In the lab, PdTe (P63/mmc) shows a volume of 21.17 Å³/atom (diffraction). With rev-vdW-DF2, we obtain for palladium monotelluride (R-3m, no. 166) a volume of 22.8 Å³ per atom.
With DFT-PBEsol, we obtain for NbBiSe4 (P-4m2, no. 115) a volume of 24.7 Å³ per atom.
With RPBE, we obtain for In2GaN3 (P3m1, no. 156) a volume of 15.0 Å³ per atom.
With DFT-PBE, we obtain for Ga5PAs4 (R3m, no. 160) a volume of 23.1 Å³ per atom.
With MACE-MPA-0 (machine-learned potential), we obtain for In3YN4 (Cmmm, no. 65) ((100) plane strained biaxially by -0.75%) a volume of 13.3 Å³ per atom.
With DFT (r2SCAN), we obtain for NaBaP6 (Cm, no. 8) a volume of 23.3 Å³ per atom.
When unstrained HfO2 (P21/c) is measured, the volume is 11.53 Å³/atom (diffraction). Calculations on rutile hafnium dioxide (P42/mnm, no. 136) ((001) plane strained biaxially by +0.8%) with DFT-PBEsol yield a volume of 12.5 Å³ per atom.
Calculations on Nb4Ta2AsP5 (Cm, no. 8) with DFT-PBEsol yield a volume of 15.8 Å³ per atom.
With DFT (LDA), we obtain for IrPt (R-3m) a volume of 14.2 Å³ per atom.
Calculations on NbTaN2 (P3m1, no. 156) with DFT-PBE yield a volume of 13.2 Å³ per atom.
Calculations on ZnBeCd4Se2Te4 (P3m1, no. 156) with DFT-PBEsol yield a volume of 29.0 Å³ per atom.
With DFT-PBEsol, we obtain for Nb2Ta3C5 (C2/m, no. 12) ((010) plane strained biaxially by +2.4%) a volume of 11.3 Å³ per atom.
Calculations on Ga4AsSb3 (Fmm2, no. 42) (Amm2 ordering, 50% unlike pairs) with MACE-MPA-0 (machine-learned potential) yield a volume of 28.2 Å³ per atom.
Calculations on YSi2NbO8 (I-4, no. 82) ((100) plane strained biaxially by -0.75%) with DFT-PBEsol yield a volume of 9.8 Å³ per atom.
Calculations on BiMg3PAs2 (P-6m2, no. 187) (under 1.5 GPa) with DFT (r2SCAN) yield a volume of 28.5 Å³ per atom.
With PET-OMAD-S (machine-learned potential), we obtain for Pt3PdGe4 (Pm, no. 6) a volume of 16.1 Å³ per atom.